Computed values

## PtCuO2 (space group Pmna), (110) surface, 8.2 Å film
r2SCAN results
work function: 5.1 eV

## rhombohedral InAlO₃ (space group R3c)
PBEsol results
static permittivity: 13

## NaLiNb2O6 (space group R3), N substituting for O (3-fold site), 1 in 24
r2SCANh results
remark: doubtful
calculated widest gap near the Fermi level: 1.913 eV

## MgSiO3 (space group R3c)
PBE results
bulk modulus: 214 GPa
experiment: MgSiO3 (perovskite, Pnma): bulk modulus = 247 GPa

## (100)-oriented tetragonal Pt₂Si surface (space group I4/mmm), 7.9 Å film
PET-OMAD-S (machine-learned potential) results
remark: doubtful
surface energy: 1.6 J/m2

## CdGa4As4Se (space group R3m), (11-20) surface, 6.2 Å film
PBE results
electron affinity: 4.5 eV

## (100)-oriented orthorhombic BAl₂P₂As surface (space group Imm2), 3.7 Å film
PBEsol results
ionization energy: 5.8 eV

## hexagonal InS (space group P6̄m2), sheet, 2 layers
PBE+D3(BJ) results
electron affinity: 4.7 eV

## tetragonal Ti₃Pd₅ (space group P4/mmm), Li_Pd (next to 5 Pd and 5 Ti), 1 in 20
PBE results
lattice constant a: 3.295 Å
lattice constant c: 11.52 Å
mean distance from the doped site to its 10 nearest neighbours: 2.734 Å
change in volume per atom: -0.387 %

## (111)-oriented cubic CdF₂ surface, 9.5 Å film
PW91 results
remark: doubtful: it includes the strain energy of another functional's geometry
surface energy: 0.3 J/m2

## Zr₂TiSnS₅Se₃, sheet
r2SCAN results
electron affinity: 6.0 eV

## TiCoNiSi6 (space group P3m1), neutral Ti vacancy, 36-atom cell
PBE results
density of states within about 0.4 eV of the Fermi level: 0.321 states/eV per atom

## (112̄0)-oriented delafossite LaCuO₂ surface, 5.7 Å film
PBE results
calculated smallest direct gap: 1.740 eV

## C40 TaSi2 (space group P6422), (0001) surface, 10.9 Å film
r2SCAN+rVV10 results
work function: 4.2 eV
experiment: TaSi2 (P6222): work function = 4.71 eV (298 K)

## monoclinic GaAl₃PSbAs₂ (space group Pm)
r2SCAN results
hole mass (harmonic mean over directions): 0.288 m_e
energy of mixing from GaAl3PAs3 and GaAl3PSb3 in the Pm structure: 27.11 meV/atom

## wurtzite InP
PET-OMAD-S (machine-learned potential) results
volume: 25 Å³/atom
experiment: InP (F-43m): volume = 25.27 Å³/atom (diffraction)

## orthorhombic HfSnS₄ (space group Imma)
PET-OMAD-S (machine-learned potential) results
lowest optical phonon at the zone centre (negative if imaginary): 41.89 cm⁻¹

## (100)-oriented monoclinic Re₂Ni₄GaAl surface (space group C2/m), 7.1 Å film
PBEsol results
density of states within about 0.2 eV of the Fermi level: 1.337 states/eV per atom

## rhombohedral Al₂NP (space group R3m)
MACE-MPA-0+D3(BJ) (machine-learned potential) results
bulk modulus: 115 GPa

## trigonal WSnS₂Se₂ (space group P3m1)
PBE+D3(BJ) results
density of states within about 0.4 eV of the Fermi level: 0.238 states/eV per atom

## In2GaSb3 (space group P3m1), (11-20) surface, 9.0 Å film
RPBE+D3 results
ionization energy: 4.3 eV

## monoclinic In₂GaAlAs₃P (space group Cm)
PET-MAD-S 1.6 (machine-learned potential) results
volume: 25 Å³/atom

## gamma-GaSe, neutral V_Ga (site 2 of 2), under -1% of biaxial strain in the (0001) plane, 28-atom cell, Ga-rich
PET-OMat-S+D3(BJ) (machine-learned potential) results
defect formation energy: 2.0 eV

## hexagonal NbSnS₂ (space group P6₃/mmc), Se_S, 1 in 16
PBE+rVV10L results
remark: doubtful
density of states within about 0.4 eV of the Fermi level: 0.323 states/eV per atom

## (001)-oriented monoclinic GaAlO₃ surface, 11.2 Å film
MACE-MPA-0 (machine-learned potential) results
surface energy: 1.9 J/m2

## rhombohedral Hf₃Zr₂N₅ (space group R3̄m), neutral Oᵢ, 40-atom cell
r2SCAN results
density of states within about 0.4 eV of the Fermi level: 0.275 states/eV per atom

## (100)-oriented tetragonal TiAl surface (space group P4/nmm), 9.8 Å film
PBEsol results
surface energy: 1.8 J/m2

## In2GaP2As (space group Imm2), (010) surface, 18.3 Å film
PET-OMat-S (machine-learned potential) results
surface energy: 0.6 J/m2

## Sn₃Te₄Se₂, sheet
PBE results
mean distance to the nearest neighbour: 2.849 Å
height between the outermost atoms: 3.579 Å
lattice constant a: 7.019 Å
lattice constant b: 12.17 Å
mean distance from Te to its 3 nearest neighbours: 2.966 Å
mean distance from Se to its 3 nearest neighbours: 2.770 Å

## tetragonal TlCuZrN₂ (space group P4̄m2), neutral Zrᵢ, 40-atom cell
r2SCAN results
calculated gap between filled and empty levels: 0.000 eV

## Pb4SSe3 (space group Pmmm)
r2SCAN results
calculated widest gap near the Fermi level: 0.464 eV
calculated gap between filled and empty levels: 0.464 eV

## PtPd (space group C2/m), (100) surface, 18.2 Å film
PBEsol results
calculated band gap: 0.0 eV